{"compound": "yttrium cobalt hydride YCoH6", "space_group": "R-3m", "method": "WC", "calculated lowest direct band-gap energy E_dir [eV]": 1.867}
{"compound": "MgS", "space_group": "P42/mnm", "system": "-2% biaxial strain in the (110) plane", "method": "HLE16", "calculated lowest direct band-gap energy E_dir [eV]": 5.155}
{"compound": "In2BP3", "space_group": "I-4m2", "system": "-3.6% biaxial (001) strain at constant perpendicular cell length", "method": "rev-vdW-DF2", "calculated lowest direct band-gap energy E_dir [eV]": 0.281}
{"compound": "Y2CBr2", "space_group": "R-3m", "system": "+2.4% shear strain between [11-20] and [0001]", "method": "DD-RSH-CAM", "calculated lowest direct band-gap energy E_dir [eV]": 1.935}
{"compound": "KSbSe2", "space_group": "C2/c", "method": "HSE", "calculated lowest direct band-gap energy E_dir [eV]": 1.999}
{"compound": "potassium rhodium selenide KRhSe2", "space_group": "R3m", "system": "-1.5% isotropic strain within the (0001) plane", "method": "HSE", "calculated lowest direct band-gap energy E_dir [eV]": 2.057, "E_strain [meV per atom]": 4.648, "avg. in-plane stress (+ = tension) [GPa]": -2.191}
{"compound": "InGaAsP", "space_group": "P-4m2", "system": "-1.5% [001] uniaxial strain", "method": "r²SCAN", "calculated lowest direct band-gap energy E_dir [eV]": 0.885}
{"compound": "α-SnS", "space_group": "Pnma", "system": "at 4 GPa", "method": "r²SCAN", "calculated lowest direct band-gap energy E_dir [eV]": 1.002, "experiment": "SnS (alpha-SnS, orthorhombic Pnma) at ambient pressure: smallest direct gap = 1.39 eV (single crystal, 27 K, spectroscopic ellipsometry)"}
{"compound": "chalcopyrite CuBSe2", "system": "-4.5% [001] uniaxial strain", "method": "HSE", "calculated lowest direct band-gap energy E_dir [eV]": 2.126, "E_strain [meV per atom]": 8.549, "tension-positive uniaxial stress [GPa]": -3.255}
{"compound": "zirconium ruthenium silicide ZrRu2Si", "space_group": "Fm-3m", "system": "under uniaxial strain of -3% in the [001] direction, other dimensions fixed", "method": "HSE", "calculated lowest direct band-gap energy E_dir [eV]": 0.758}
{"compound": "lanthanum indium sulfide LaInS2", "space_group": "R-3m", "method": "HSE", "calculated lowest direct band-gap energy E_dir [eV]": 0.617, "hole effective mass (harmonic mean over directions) [m_e]": 0.400}
{"compound": "Ba2HgO2Cl2", "space_group": "C2/m", "system": "on the lattice of Sr2HgO2Cl2", "method": "DSH", "calculated lowest direct band-gap energy E_dir [eV]": 6.959}
{"compound": "ordered LiCl0.5Br0.5", "space_group": "P-4m2", "system": "pressure: 0.5 GPa", "method": "DD-r2SCANH", "calculated lowest direct band-gap energy E_dir [eV]": 8.469}
{"compound": "NaLaIn2Cl6", "space_group": "R3", "method": "HSE", "calculated lowest direct band-gap energy E_dir [eV]": 4.721, "hole effective mass (harmonic mean over directions) [m_e]": 5.408, "Voigt–Reuss–Hill shear modulus [GPa]": 5.20, "Hill Young's modulus E_H [GPa]": 13.74, "second-order elastic constant C11 [GPa]": 22.98, "second-order elastic constant C12 [GPa]": 13.98}
{"compound": "NaAsSe2", "space_group": "R-3m", "method": "r2SCANh", "calculated lowest direct band-gap energy E_dir [eV]": 1.997, "experiment": "NaAsSe2 (Pc): band gap = 1.75 eV (powder, optical absorption edge)"}
{"compound": "SnSi3", "space_group": "Cmcm", "system": "on the lattice of GeSi3", "method": "r²SCAN", "calculated lowest direct band-gap energy E_dir [eV]": 0.387}